Calculated properties

## intermetallic Pt$_{2}$CuAl (space group Cmmm)
PET-MAD-S 1.6 (machine-learned potential) results
remark: without LO-TO splitting
ω$_{max}$(Γ): 271 cm-1

## CaC$_{2}$N$_{2}$SeS (space group P$\bar{1}$)
HSE06 results
remark: doubtful: the cell and its end members may not have kept one structure
ΔE$_{mix}$ vs. C2/c CaC$_{2}$N$_{2}$S$_{2}$ and C2/c CaC$_{2}$N$_{2}$Se$_{2}$: 1.587 meV/atom

## intermetallic VPt$_{2}$Ag (space group P4/mmm)
HSE06 results
heat of formation: -0.42 eV per atom

## WAlO4 (space group Cmmm), -4.5% uniaxial strain along [001]
r2SCAN results
unit cell dimension a: 6.374 Å
cell parameter along the b axis: 6.749 Å
lattice parameter c: 2.700 Å
mass per unit volume: 7.858 g/cm³
⟨d$_{NN}$⟩: 1.886 Å
shortest center-to-vertex distance in the O coordination polyhedron: 1.858 Å
experiment: unstrained WAlO4 (C2/m): density 7.69 g/cm³ (single crystal)

## intermetallic Hf$_{2}$Au$_{3}$Li (space group P4mm), on the lattice of Hf2Au3Cu
HSE06 results
density of states within about 0.2 eV of the Fermi energy: 0.359 states/eV per atom

## intermetallic Al$_{3}$W$_{2}$V (space group P4/mmm)
PBEsol results
softest optical mode frequency at q = 0 (negative if unstable): 107.8 cm-1

## Cd$_{2}$Mn$_{2}$SSe$_{3}$ (space group R3m)
optB88-vdW results
remark: not the ground state
density of states within about 0.2 eV of the Fermi energy: 0.268 states/eV per atom
spin polarization around the Fermi energy: 43.91 %
maximum spin magnetic moment on a single atom: 4.306 μB

## In$_{4}$PN$_{2}$Sb (space group Pm)
vdW-DF3-opt1 results
heat of formation: 0.05 eV per atom

## Cs$_{2}$NaLuI$_{6}$ (cesium sodium lutetium iodide) (space group Fm$\bar{3}$m)
WC results
remark: doubtful: it includes the strain energy of another functional's geometry
heat of formation: -1.76 eV per atom

## NbMo5 (space group Cmmm)
PBEsol+DMFT results
largest long-lived d-shell local moment in the paramagnetic state: 0.080 μB
largest instantaneous d-electron local moment: 1.760 μB
m*/m$_{band}$: 1.096

## CsCdSb (cesium cadmium antimonide) (space group P4/nmm)
r2SCAN results
softest optical mode frequency at q = 0 (negative if unstable): 21.94 cm-1

## SrPbHf$_{2}$O$_{6}$ (strontium lead hafnium oxide) (space group Imm2), -2% uniaxial strain along [001]
MACE-MPA-0 (machine-learned potential) results
strain energy: 3.935 meV/atom
axial stress under uniaxial loading (tensile positive): -4.469 GPa

## InAl2P2Sb (space group I-4m2), at 4 GPa
r2SCAN results
theoretical band gap: 1.21 eV

## Sn6CSi3 (space group R3m)
PBEsol results
density of states within about 0.2 eV of the Fermi energy: 0.322 states/eV per atom

## Ni2B (space group I4/mcm), +1.2% uniaxial strain along [001]
HSE06 results
remark: without LO-TO splitting
ω$_{max}$(Γ): 456 cm-1

## InSnSb (space group P3m1), -1.5% uniaxial strain along [0001]
r2SCAN results
remark: without LO-TO splitting
ω$_{max}$(Γ): 124 cm-1

## γ-TeO$_{2}$, +1.5% shear strain between [010] and [001]
N12 results
softest optical mode frequency at q = 0 (negative if unstable): 57.41 cm-1
mean clamped-ion dielectric constant: 4.713
static refractive index n(0) averaged over directions: 2.171
experiment: unstrained TeO2 (alpha, tetragonal paratellurite, P41212): electronic permittivity 5.38 (single crystal, along c, 300 K, FT-IR reflectance); unstrained TeO2 (paratellurite, P41212): refractive index 2.41 (single crystal)

## zircon-type VYO$_{4}$, +1.5% shear strain between [001] and [100]
r2SCAN results
softest optical mode frequency at q = 0 (negative if unstable): 92.26 cm-1

## Li3SbS4 (space group I-42m)
SevenNet-l3i5 (machine-learned potential) results
ω$_{max}$(Γ) of the simulation cell: 380.0 cm-1

## intermetallic AuPd$_{2}$In (space group P4/mmm)
HSE06 results
density of states within about 0.2 eV of the Fermi energy: 0.162 states/eV per atom
average band velocity magnitude at E$_{F}$: 7.313 10⁵ m/s

## PbSnSi$_{2}$O$_{8}$ (space group Cmm2)
PBEsol results
hole effective mass (harmonic mean over directions): 1.605 m_0
G$_{VRH}$: 108.0 GPa
Hill-averaged Young's modulus: 276.5 GPa
polycrystalline Poisson's ratio ν (Hill average): 0.280
speed of sound (longitudinal, polycrystalline): 7.177 km s⁻¹
transverse sound velocity v$_{t}$ of the polycrystalline aggregate: 3.969 km s⁻¹

## TiWS2Se2 (space group Cm)
r2SCAN+rVV10 results
volume: 19.9 Å3/atom

## Zr2Ir2BiSb (space group P-4m2)
PBEsol results
elastic Debye temperature θ$_{D}$: 290.1 K

## C16 NiZr2 (space group I4/mcm)
MS-PBEl results
volume: 18.2 Å3/atom
experiment: volume 18.47 Å³/atom (diffraction)